r2SCAN gives tetragonal ThIrPt2B [P4mm] a density of 16.69 g/cm³, an energy above competing phases of 15 meV/atom, a cohesive energy of 7.07 eV/atom and a states at Fermi level of 0.13 per eV per atom.
r2SCAN gives orthorhombic Ni4SiB [Pnma] a volume of 10 Å³ per atom.
r2SCAN predicts that the (010) face of monoclinic Zn3TeS2 [Cc] has an ionization potential of 5.9 eV.
r²SCAN+rVV10 gives rhombohedral ScSb3Te6 [R-3m] an exfoliation energy of 18.7 meV/Å².
r2SCAN predicts that the (0001) surface of NiCu15 [P-6m2] (no spin) has a surface energy of 1.6 J/m².
r²SCAN+rVV10 gives the (010) surface of BaCaTi2O6 [Amm2] (remark: may be polar) a surface energy of 3.8 J/m².
BEEF-vdW against the same mixture relaxed again predicts that hexagonal Zr5Al3C [P6_3/mcm] (compare: mixture) has an energy in BEEF-vdW above the mixture of its competing phases of 51 meV per atom.
HSE06 predicts that orthorhombic CsTmZnTe3 [Cmcm] (remark: 4f levels left out) has a computed least direct gap of 2.11 eV and a computed band gap with spin-orbit coupling of 1.85 eV.
r2SCAN gives cubic ordered Ga0.75Al0.25Sb [P-43m] a computed band gap of 0.7 eV.
a search for surface states (r²SCAN) predicts that MgSn(BO3)2 [R-3] (remark: may differ on a face or cut of like energy) has a computed semilocal surface band gap of 3.10 eV.
r2SCAN predicts that Vac_N[0] in cubic Ti4N3 [Pm-3m] (N-rich) has a formation energy of 3.2 eV.
HSE06 predicts that LaFeTeO6 [P312] has a net magnetic moment of 0.0 μB per atom.
r²SCAN+rVV10 gives 1:2 ordered perovskite barium calcium niobate a density of 5.93 g/cm³, an energy above competing phases of -60 meV/atom and a cohesive energy of 6.52 eV/atom.
the study of a defect (r²SCAN+rVV10, against HSE06's band edges, with one trapped carrier's self-interaction removed) gives P_Te in tetragonal AgMg2GaTe4 [I-42m] a defect's formation energy in mid-gap, under the growth that favours it of 0.99 eV.
RPBE gives the (11-20) face of trigonal CoCu3Al6 [P3m1] an adsorption energy of whole H2 in RPBE of -0.32 eV.
r2SCAN gives NbN [Fm-3m] a bulk modulus of 325 GPa. As measured, it has a bulk modulus of 348 GPa.
r²SCAN+rVV10 gives the (100) face of tetragonal Ti4N5 [I4/m] a work function of 4.3 eV.
r2SCAN predicts that the (-412) face of triclinic HgZn7In8P8S8 [P1] has a surface energy of 0.6 J/m².
r2SCAN gives orthorhombic Rh2Ge [Pnma] (temperature: 300) a share of the heat-carrying phonons' scattering that is by four-phonon collisions at 300 K by the Boltzmann equation in r2SCAN of 5.1 % and a free path beyond which half of the heat is carried at 300 K by the Boltzmann equation in r2SCAN of 20.7 nm.
band alignment (HSE06, as a correction to r²SCAN) predicts that the (010) face of monoclinic NpNbO4 [C2/c] has a barrier for electrons from cubic SiC by HSE06 of 1.29 eV, a barrier for holes from cubic SiC by HSE06 of -1.78 eV and a limiting barrier from cubic SiC by HSE06 at the most stable face of -1.78 eV.
r²SCAN+U predicts that FeVMoO7 [P-1] has a largest atomic moment of 4.01 μB, a magnetisation of 0.00 T and a lead of parallel spins over the best other order of -5 meV per magnetic atom. Experimentally, it has an ordered moment of 4 μB (for Fe, at 4 K, by neutron diffraction).
HSE06+D3 gives triclinic BiAu3(NO2)4(NO3)16 [P-1] a volume of 13 Å³ per atom.
r2SCAN gives orthorhombic HoFe3Ge2 [Pnma] a volume of 15 Å³ per atom.
an optimally tuned hybrid (PBE-based) predicts that AgMg2GaSe4 [I-42m] has a tuned share of exact exchange at short range of 36.9 % and a spread of the Wannier function that it's tuned on of 2.33 Å².
r2SCAN predicts that trigonal BaSr2O3 [P-3m1] has a density of 5.40 g/cm³, an energy above competing phases of 20 meV/atom and a cohesive energy of 5.24 eV/atom.
r2SCAN gives Vac_N[0] in monoclinic Sr5Ge2N6 [C2/c] (N-rich) a formation energy of 1.8 eV.
HSE06, of the electrons alone, at long wavelengths gives orthorhombic Gd2ZrO5 [Cmcm] a refractive index of 1.886 and a birefringence of 0.046.
r²SCAN+rVV10 gives rhombohedral Sr2NiGa [R3m] a volume of 31 Å³ per atom.
r2SCAN predicts that hexagonal Sc3AlC2 [P6_3/mmc] has a shear modulus of 41 GPa and a Young's modulus of 106 GPa.
r2SCAN gives rhombohedral YZr3N4 [R-3m] a shear modulus of 154 GPa and a Young's modulus of 381 GPa.
r2SCAN gives the (001) face of monoclinic CaTm2Se4 [P2/m] a surface energy of 0.5 J/m².
r²SCAN+rVV10 gives rhombohedral InGaTe [R-3m] a net magnetic moment of 0.0 μB per atom.